First-principles data

formula; space group; method; remark; result; experimental value
Al5Rh2Ru3; C2/m; DFT (LDA); doubtful: it includes the strain energy of another functional's geometry; formation enthalpy -0.85 eV per atom; -
ZnO; -; DFT-r2SCAN; -; mean atomic volume 11.9 A^3/atom; volume 11.80 Å³/atom (diffraction)